First-principles data

Crystal, Symmetry, Theory, V/N [Å³/atom], measured
lonsdaleite (C), P6₃/mmc, Tersoff (force field), 6, volume 5.56 Å³/atom (diffraction)
ZnCdHg2I8, I-42m, PBE+D3(BJ), 39, -
monoclinic ordered Hf₀.₅Ti₀.₅O₂, P2₁/m, PET-MAD-S 1.6 (machine-learned potential), 18, -
cubic CdTe, F4̄3m, MACE-MPA-0+D3(BJ) (machine-learned potential), 35, volume 34.01 Å³/atom (diffraction)
rhombohedral TiBiScRuO₆, R3, PBEsol, 12, -
cubic ordered Cs₀.₇₅Rb₀.₂₅F, Pm3̄m, PET-MAD-S 1.6 (machine-learned potential), 26, -
monoclinic In₅AlGa₂P₃Sb₅, Pm, PBEsol, 29, -
tetragonal MgHg₂Te₃, I4̄m2, MACE-MPA-0 (machine-learned potential), 36, -
monoclinic MgCdZn₂SeTe₃, Pm, WC, 30, -
HfO2, P21212, PBEsol, 11, HfO2 (P21/c): volume 11.53 Å³/atom (diffraction)
GaBAl2N2P2, Pm, PBEsol, 13, -
monoclinic ZrSi₂N₄, Cc, PBE, 11, -
trigonal ordered InP₀.₅Sb₀.₅, P3m1, PET-OMat-S+D3(BJ) (machine-learned potential), 30, -
orthorhombic In₆AlBN₂P₆, Imm2, PET-OMAD-S (machine-learned potential), 20, -
rhombohedral ScGaO₃, R3c, MACE-MPA-0+D3(BJ) (machine-learned potential), 11, -
GaAl5N6, P31m, PBEsol, 11, -
orthorhombic SnSi₂O₆, C222, PBE, 17, -
NiCu5, C2/m, PBEsol, 11, -
Be2Br3Cl, Cm, PET-OMAD-S+D3(BJ) (machine-learned potential), 24, -
Li2AsPSe4, Cm, PBEsol, 20, -
tetragonal CdAs₂, I4₁22, MS2, 25, -
orthorhombic PtCu₃, Pmmm, MEAM (force field), 13, -
In2GaAs2Sc3N8, Pm, r2SCAN, 14, -
BaSnS2, P21/c, PBE, 30, volume 28.57 Å³/atom (diffraction)
Sn2Ge2Se2STe, Pm, LDA, 24, -
vacancy-ordered double perovskite Rb₂TiCl₆, Fm3̄m, PET-OMAD-S (machine-learned potential), 27, volume 27.13 Å³/atom (diffraction)
orthorhombic WMoO₅, Amm2, PET-OMat-S (machine-learned potential), 14, -
rhombohedral SbAs, R3m, MACE-MPA-0 (machine-learned potential), 27, SbAs (R-3m): volume 25.35 Å³/atom (diffraction)
orthorhombic TlI, Cmcm, rev-vdW-DF2, 39, volume 38.86 Å³/atom (diffraction)
L10 NiPd, -, PBEsol, 13, -
hexagonal HfSi, P6₃/mmc, PBE, 20, HfSi (Pnma): volume 16.97 Å³/atom (diffraction)
cubic BAs, F-43m, PBE, 14, volume 13.63 Å³/atom (diffraction)